Calculated properties

compound  symmetry  case  expt.  theory  remark  result
beta-ClCu  -  -  ClCu (F-43m): band gap 3.4 eV  GGA-PBE  -  theoretical E<sub>g</sub> 0.4 eV
CdZrO2Br2  P4mm  at 4 GPa  -  r²SCAN+rVV10  -  volume 17 Å3/atom
ordered Ge<sub>0.5</sub>Si<sub>0.5</sub>O<sub>2</sub>  P6<sub>3</sub>, #173  at 9 GPa  -  GGA-PBE  -  cell length a 4.785 angstrom; c lattice constant 8.821 angstrom; crystallographic density D<sub>x</sub> 3.127 g/cc; average nearest-neighbor distance 1.625 angstrom; shortest O nearest-neighbour distance 1.589 angstrom; maximum distance from O to its first-shell neighbors 1.737 angstrom
ordered W<sub>0.375</sub>Mo<sub>0.625</sub>N  C2/m, #12  -  -  r²SCAN  doubtful: the cells may differ in a second way, such as a distortion that only some of them made, so their differences needn't come from the stated change  volume 10 Å3/atom
HfMoN<sub>2</sub>  P-3m1, #164  -  -  GGA-PBE  -  formation energy per atom -0.9 eV atom⁻¹
V2CN  P4/mmm  -  -  GGA-PBE  -  volume 9 Å3/atom
hcp Pd  P63/mmc  +2.25% shear strain between [1-100] and [0001]  -  CHGNet 0.3.0 (machine-learned potential)  -  lowest q = 0 optical phonon frequency ν<sub>opt</sub> (minus sign if imaginary) 66.57 cm⁻¹
BeHgZn6S8  P3m1  -  -  GGA-PBE  -  theoretical minimum direct energy gap 1.315 eV